Calculated properties

Q: What does DFT-PBEsol give for Ga3AsBi2 (P3m1) (remark: metallic, and in good metals electrons carry most of the heat; the lattice part leaves out scattering by electrons, so may be too high)?
A: The lowest optical phonon at the zone centre (negative if imaginary) is 27.68 cm⁻¹, the mean lattice thermal conductivity at 300 K is 6.718 W/(m K), the lattice thermal conductivity across the c axis at 300 K is 7.026 W/(m K) and the mean lattice thermal conductivity at 300 K with a single isotope of each element is 6.752 W/(m K).

Task: estimate the PBEsol+D3 result for Cd$_2$ZnSeTe$_2$ (I$\bar{4}$m2).
Answer: calculated smallest direct gap 0.669 eV

Q: What does DFT-HSE06 give for Li$_2$CdSnSe$_4$ (lithium cadmium tin selenide) (I$\bar{4}$2m)?
A: The density is 4.448 g/cm³, the mean distance to the nearest neighbour is 2.556 Å, the lattice constant a is 5.927 Å, the lattice constant c is 11.92 Å and the mean distance from Se to its 4 nearest neighbours is 2.573 Å.
As measured, Li2CdSnSe4 (orthorhombic) has a density of 4.511 g/cm³ (calculated from X-ray cell).

Task: estimate the r2SCAN+D3(BJ) result for Ti$_3$S$_2$Se$_4$ (P3m1) (+0.5% biaxial strain in the (0001) plane).
Answer: strain normal to the (0001) plane -0.275 %

Task: estimate the DFT-HSE06 result for MgZr$_4$Ag intermetallic (P4/mmm) (remark: without LO-TO splitting).
Answer: highest zone-center phonon frequency 215 cm-1

Task: estimate the RPA@r2SCAN result for KLi$_3$O$_2$ (potassium lithium oxide) (Pn$\bar{3}$m) (remark: doubtful: the cell and its end members may not have kept one structure).
Answer: energy of mixing from Li2O and K2O in the Fm-3m structure 476.0 meV/atom

Task: estimate the r2SCAN+SOC result for In2GaAlAs4 (R3m).
Answer: formation energy -0.44 eV/atom

Q: What does DFT-PBEsol give for HfTiZnIn intermetallic (P4mm)?
A: The lowest optical phonon at the zone centre (negative if imaginary) is 91.76 cm⁻¹, the resistivity from phonons at 300 K (in the basal plane) is 25.19 μΩ cm, the resistivity from phonons at 300 K (along c) is 91.45 μΩ cm, the electron-phonon coupling constant λ is 0.362 and the electrons' mean free path at 300 K is 4.417 nm.

Q: What does WC give for SrHfO3 (Cmcm) (on the lattice of SrPtO3)?
A: The calculated smallest direct gap is 3.137 eV.
When SrHfO3 (Pnma) is measured, the band gap is 6.1 eV (film, spectroscopic ellipsometry).

Task: estimate the TM result for ScCu2Zn (Fm-3m) (on the lattice of ScAu2Zn).
Answer: density of states within about 0.2 eV of the Fermi level 0.676 states/eV per atom and mean Fermi velocity 4.818 10⁵ m/s

Q: What does DFT-r2SCAN give for Ce3GaN (Pm-3m) (remark: doubtful)?
A: The shear modulus (Hill average) is 46.01 GPa, the Young's modulus (Hill average) is 108.7 GPa, the elastic constant C11 is 130.8 GPa, the elastic constant C12 is 19.93 GPa, the elastic constant C44 is 40.62 GPa and the Poisson's ratio (Hill average) is 0.181.

Q: What does DFT-r2SCAN give for ZnS (zinc sulfide) (P3m1) (+2% biaxial strain in the (10-10) plane)?
A: The lowest optical phonon at the zone centre (negative if imaginary) is 27.48 cm⁻¹.

Q: What does r2SCAN+D3(BJ) give for SrN$_3$F (P2$_1$/m) (remark: without LO-TO splitting)?
A: The highest zone-center phonon frequency is 2189 cm-1.

Task: estimate the DFT-PBEsol result for In$_4$GaSb$_5$ (indium gallium antimonide) (Imm2).
Answer: formation energy -0.08 eV/atom

Task: estimate the HLE17 result for GdCuOSe (P4/nmm).
Answer: largest spin moment on one atom 6.605 μB

Task: estimate the MACE-MPA-0 (machine-learned potential) result for Be$_4$Te$_3$O (P$\bar{4}$3m).
Answer: lowest optical phonon at the zone centre (negative if imaginary) 95.45 cm⁻¹

Q: What does DFT-r2SCAN give for Ta$_2$MoLi intermetallic (P4/mmm)?
A: The resistivity times mean free path, ρλ (in the basal plane) is 8.110 10⁻¹⁶ Ω m² and the resistivity times mean free path, ρλ (along c) is 10.78 10⁻¹⁶ Ω m².

Task: estimate the DFT (LDA) result for MgCd$_3$Se$_3$S (R3m) (remark: doubtful).
Answer: mean electronic relative permittivity 6.668 and long-wavelength refractive index (mean over directions) 2.582

Q: What does DFT-PBEsol give for K$_2$TaNbO$_6$ (potassium tantalum niobium oxide) (Cm)?
A: The calculated band gap is 1.97 eV.
As measured, KTa0.5Nb0.5O3 (alloy) has a band gap of 3.6 eV.

Task: estimate the DFT-HSE06 result for Y$_2$In$_2$AlN$_5$ (yttrium indium aluminum nitride) (R$\bar{3}$m).
Answer: calculated band gap 2.50 eV

Task: estimate the PET-MAD-S 1.6 (machine-learned potential) result for YAgCuIn intermetallic (F$\bar{4}$3m).
Answer: volume 19.7 Å³/atom

Task: estimate the HISS result for SrEuIr$_4$Ge$_4$ (strontium europium iridium germanide) (Cmmm).
Answer: volume 18.5 Å³/atom

Task: estimate the DFT (LDA) result for TiNiGe (titanium nickel germanide) (Pnma).
Answer: volume 13.1 Å³/atom

Task: estimate the DFT-r2SCAN result for K$_2$SrGeCl$_6$ (R3) (remark: doubtful).
Answer: mean electron effective mass 1.06 m_e

Task: estimate the PET-OMat-S+D3(BJ) (machine-learned potential) result for Na$_4$Ag$_2$Br$_3$Cl$_3$ (Amm2).
Answer: bulk modulus 31 GPa

Task: estimate the rVV10 result for 3R-NbSe$_2$ (R3m) (-0.5% uniaxial strain along [11-20]) (remark: without LO-TO splitting).
Answer: highest zone-center phonon frequency 266 cm-1

Task: estimate the DFT-HSE06 result for SrCa$_3$Sn$_2$O$_8$ (strontium calcium tin oxide) (Pm).
Answer: volume 13.5 Å³/atom

Q: What does DFT-PBEsol give for Ga$_4$N$_3$As (P3m1) (-1.5% biaxial strain in the (10-10) plane)?
A: The phonon-limited resistivity at 300 K is 42.9 μΩ cm.

Task: estimate the PBE0-1/3 result for CdZnSn$_2$As$_4$ (cadmium zinc tin arsenide) (I$\bar{4}$) (at 3 GPa).
Answer: volume 25.4 Å³/atom

Task: estimate the N12 result for Na$_2$ZnSiSe$_4$ (I$\bar{4}$2m).
Answer: hole mass (harmonic mean over directions) 0.963 m_e, shear modulus (Hill average) 14.43 GPa, Young's modulus (Hill average) 37.33 GPa, elastic constant C11 38.45 GPa and elastic constant C12 29.20 GPa

Task: estimate the DFT-HSE06 result for Sc3Ni2Zn (P4/mmm) (-2.4% biaxial strain in the (100) plane).
Answer: volume 16.3 Å³/atom

Q: What does DFT-HSE06 give for Mg$_2$Si (magnesium silicide) (Fm$\bar{3}$m) (-2% biaxial strain in the (111) plane)?
A: The calculated smallest direct gap is 2.570 eV.
Experimentally, unstrained Mg2Si (Fm-3m) has a smallest direct gap of 2.17 eV (roughly, at 77 K, by reflectivity).